We ran MEAM (force field) on 9R Li (R-3m) (+2% uniaxial strain along [0001], other dimensions held) and found that its lowest zone-center optical phonon frequency (negative if imaginary) is 98.89 cm-1.

When chalcopyrite CuGaTe2 is calculated with PBEsol+D3(BJ), the formation energy is -0.07 eV per atom. In experiments on it, the formation enthalpy is -168.2 kJ/mol.

We ran PET-OMat-S (machine-learned potential) on Ga5AlP3As3 (Cm) (+2% uniaxial strain along [100]) and found that its volume is 22.5 Å³/atom.

When Sb2Fe2Al2O9 (Pbam, #55) is calculated with r2SCAN, the magnetic moment per atom is 0.00 μ_B/atom.

When YScO3 (P2/m, #10) is calculated with PBE, the shortest center-to-vertex distance in the O coordination polyhedron is 2.030 Å and the d_max from O to its first coordination shell is 2.882 Å.

When IrNiSi (Amm2, #38) is calculated with r2SCAN, the N(E) within ~0.2 eV of E_F is 0.666 states/eV per atom.

We ran HSE06@PBE on SnO2 (Imma, #74) and found that its calculated minimum direct band gap is 3.519 eV. Experimentally, SnO2 (rutile, P42/mnm) has a band gap of 3.6 eV (direct, low temperature).

When Co3Pt4Sn4 (P3m1, #156) is calculated with SevenNet-0 (machine-learned potential), the G_H is 8.29 GPa, the Young's modulus (Voigt–Reuss–Hill average) is 24.38 GPa, the single-crystal elastic constant C11 is 151.2 GPa, the single-crystal elastic constant C12 is 144.8 GPa, the single-crystal elastic constant C13 is 120.8 GPa and the single-crystal elastic constant C33 is 208.1 GPa.

When B2 CoAl is calculated with PBE, the volume is 11.7 Å³/atom.

We ran PBEsol on Mn3SSe2 (C2/m, #12) ((010) biaxial strain, ε = +4.5%) and found that its d_max from S to its first coordination shell is 2.722 Å and its ε_⊥ (normal to the (010) plane) is -3.055 %.

We ran PBEsol on Pb2Cd2SeTe3 (Pmmm, #47) and found that its calculated electronic band gap is 0.00 eV.

We ran r2SCAN on NiSi3P4 (I-42m, #121) (at p = 6 GPa) and found that its volume is 16.5 Å³/atom. In the lab, NiSi3P4 (I-42m) at ambient pressure shows a volume of 17.22 Å³/atom (diffraction).

We ran SevenNet-l3i5 (machine-learned potential) on Rh6B2Sn5 (P-62m, #189) (uniaxial strain ∥ [11-20]: -0.8%) and found that its strain energy is 0.356 meV atom⁻¹ and its uniaxial tensile stress (negative in compression) is -0.858 GPa.

When InGaAlN3 (P3m1, #156) is calculated with PBEsol, the volume is 12.4 Å³/atom.

We ran MACE-MPA-0 (machine-learned potential) on HfZrMo4N6 (P3m1, #156) and found that its formation energy is -0.62 eV per atom.

When H4MgO2Cl2 (C2/m, #12) is calculated with PBEsol, the bulk modulus K is 22 GPa.

When InGa2AlP4 (R3m) is calculated with LDA, the calculated electronic band gap is 0.76 eV.

We ran SevenNet-l3i5 (machine-learned potential) on TiMoCo6 (P-6m2, #187) and found that its bulk modulus K is 212 GPa.

When Sn5Ge6Si3 (R3m, #160) ((0001) biaxial strain, ε = -0.5%) is calculated with PBEsol, the cell length a is 4.180 Å, the cell length c is 72.13 Å, the D_calc is 5.082 g/cm³, the avg. NN distance r_NN is 2.508 Å, the shortest center-to-vertex distance in the Sn coordination polyhedron is 2.571 Å and the d_max from Sn to its first coordination shell is 2.824 Å.

We ran r2SCAN on a sheet of As2Se3 (under an in-plane biaxial strain of +0.8%) (remark: doubtful: it relaxed to a cell whose proportions differ from the given one's by over 8%) and found that its strain energy is 0.585 meV atom⁻¹ and its average in-plane stress σ_2D (+ tensile, − compressive) is 0.240 N/m.

When Cu3Ni3In2Sb2 (Pmm2) is calculated with PBEsol, the d_max from In to its first coordination shell is 2.900 Å.

We ran PBEsol on SiGe3O8 (C2, #5) and found that its calculated minimum direct band gap is 3.740 eV.

We ran r2SCAN on Pd2As (Cmc2_1, #36) ((001) biaxial strain, ε = +0.75%) and found that its volume is 15.8 Å³/atom. In experiments on unstrained Pd2As (Cmc21), the volume is 14.98 Å³/atom (diffraction).

We ran HSE06 on HfSSe (P21/m) and found that its calculated electronic band gap is 1.24 eV.